C5MoTa3V (R3m, no. 160) by PBE => density of states within about 0.2 eV of the Fermi level 0.449 states/eV per atom
IrSn2 (Fm-3m) by r²SCAN => density of states within about 0.2 eV of the Fermi level 0.401 states/eV per atom, mean Fermi velocity 8.103 10⁵ m/s
AuCu3-type Ga3Lu, uniaxial [111] strain of +4.5%, laterally clamped by PBE => density of states within about 0.2 eV of the Fermi level 0.387 states/eV per atom, mean Fermi velocity 7.696 10⁵ m/s, energy relative to the unstrained cell 13.98 meV/atom, uniaxial stress, positive in tension 4.600 GPa
hcp Tc (P6_3/mmc, no. 194), 20 GPa by SCAN => density of states within about 0.2 eV of the Fermi level 0.885 states/eV per atom, mean Fermi velocity 5.888 10⁵ m/s
NbScSi2 (Pmc2_1, no. 26) by PW91 => density of states within about 0.2 eV of the Fermi level 0.265 states/eV per atom
FePdSi4 (R-3m, no. 166), -0.75% biaxial strain parallel to (0001) by PBEsol => density of states within about 0.2 eV of the Fermi level 0.362 states/eV per atom, energy relative to the unstrained cell 0.794 meV/atom, mean in-plane stress, positive in tension -1.477 GPa
NbSSe (P-3m1) by r2SCAN+rVV10 => density of states within about 0.2 eV of the Fermi level 0.852 states/eV per atom
MnCoTe (F-43m) by revTPSS => density of states within about 0.2 eV of the Fermi level 0.398 states/eV per atom, mean Fermi velocity 4.868 10⁵ m/s, spin polarisation near the Fermi level 99.98 %, largest spin moment on one atom 3.552 μB
B2 HfRu by PBEsol => density of states within about 0.2 eV of the Fermi level 0.216 states/eV per atom
CrCoAs (P4/nmm), +4.5% biaxial strain in the (001) plane by r2SCAN+rVV10 => density of states within about 0.2 eV of the Fermi level 0.581 states/eV per atom, spin polarisation near the Fermi level 9.59 %, largest spin moment on one atom 3.020 μB
Zr2Ta3N5 (R-3m), at 20 GPa by PBEsol => density of states within about 0.2 eV of the Fermi level 0.366 states/eV per atom
fluorite-type CoSi2, +4.5% [001]/[110] shear strain by r²SCAN => density of states within about 0.2 eV of the Fermi level 0.327 states/eV per atom, mean Fermi velocity 7.654 10⁵ m/s, energy relative to the unstrained cell 8.243 meV/atom, shear stress 4.546 GPa
HfS8W (P422, no. 89) by PBE => density of states within about 0.2 eV of the Fermi level 0.301 states/eV per atom
Au2CsLi (P4/mmm, no. 123), 2 GPa by PBE (remark: doubtful) => density of states within about 0.2 eV of the Fermi level 0.118 states/eV per atom
RuBiO3 (Pm-3m) by LDA => density of states within about 0.2 eV of the Fermi level 0.835 states/eV per atom, spin polarisation near the Fermi level -27.28 %, largest spin moment on one atom 0.440 μB
Cd2Pt (Fm-3m, no. 225), lattice parameters set to PtGa2 values by PBE => density of states within about 0.2 eV of the Fermi level 0.314 states/eV per atom, mean Fermi velocity 10.63 10⁵ m/s
Nb (Im-3m, no. 229) by PBE => density of states within about 0.2 eV of the Fermi level 1.535 states/eV per atom, mean Fermi velocity 5.535 10⁵ m/s
BiMn (P6_3/mmc, no. 194), 6 GPa by PBEsol (remark: doubtful: the average over energy may be far from the value at the Fermi level itself, and can even change the other way) => density of states within about 0.2 eV of the Fermi level 0.664 states/eV per atom, mean Fermi velocity 4.424 10⁵ m/s, spin polarisation near the Fermi level -13.92 %
CGe4Sn3 (P3m1, no. 156) by PBE (remark: doubtful) => density of states within about 0.2 eV of the Fermi level 0.125 states/eV per atom
B2 PtSc (Pm-3m, no. 221) by RPBE (remark: doubtful) => density of states within about 0.2 eV of the Fermi level 0.570 states/eV per atom, mean Fermi velocity 7.776 10⁵ m/s
Na5NiSO2 (P4/mmm), +1% biaxial strain in the (100) plane by PBEsol => density of states within about 0.2 eV of the Fermi level 0.611 states/eV per atom, spin polarisation near the Fermi level -100 %, largest spin moment on one atom 0.782 μB, energy relative to the unstrained cell 1.064 meV/atom, mean in-plane stress, positive in tension 0.989 GPa
Ca2LaN4Ta (I-4m2, no. 119), 6 GPa by PBEsol (remark: doubtful) => density of states within about 0.2 eV of the Fermi level 0.054 states/eV per atom
InNTi2 (P6_3/mmc, no. 194) by LDA => density of states within about 0.2 eV of the Fermi level 0.547 states/eV per atom
BiSbSe3 (R3m, no. 160), 8 GPa by rSCAN => density of states within about 0.2 eV of the Fermi level 0.199 states/eV per atom
Mo3W4 (Fmmm, no. 69), +1% biaxial strain parallel to (001) by PBEsol => density of states within about 0.2 eV of the Fermi level 0.532 states/eV per atom, energy relative to the unstrained cell 4.742 meV/atom, mean in-plane stress, positive in tension 5.024 GPa
Sn2Si3 (Cm), +1% biaxial strain in the (001) plane by PBE => density of states within about 0.2 eV of the Fermi level 0.051 states/eV per atom, energy relative to the unstrained cell 1.815 meV/atom, mean in-plane stress, positive in tension 1.125 GPa
hexagonal close-packed Y, -1.2% biaxial strain parallel to (0001) by PBE => density of states within about 0.2 eV of the Fermi level 2.035 states/eV per atom, energy relative to the unstrained cell 3.061 meV/atom, mean in-plane stress, positive in tension -1.076 GPa
CrN2O2Y2 (P-6m2, no. 187), 3 GPa by PBEsol => density of states within about 0.2 eV of the Fermi level 0.127 states/eV per atom, spin polarisation near the Fermi level 11.14 %, largest spin moment on one atom 1.585 μB
Bi2CaMn (P4/nmm, no. 129) by PBEsol (remark: not the ground state) => density of states within about 0.2 eV of the Fermi level 0.641 states/eV per atom, spin polarisation near the Fermi level -10.58 %, largest spin moment on one atom 3.548 μB; vs observed: ordered moment 3.73 μB (for Mn, at 10 K, by neutron diffraction, on a powder)
Mn2SeTe (P-6m2, no. 187), biaxially strained by +1% in the (11-20) plane, cell otherwise fixed by BLYP (remark: doubtful) => density of states within about 0.2 eV of the Fermi level 0.092 states/eV per atom
Pt3CoGe2Si2 (Pm) by SCAN => density of states within about 0.2 eV of the Fermi level 0.271 states/eV per atom
FeSbS2Te2 (P-6m2) by PBE => density of states within about 0.2 eV of the Fermi level 0.637 states/eV per atom, spin polarisation near the Fermi level -11.90 %, largest spin moment on one atom 1.401 μB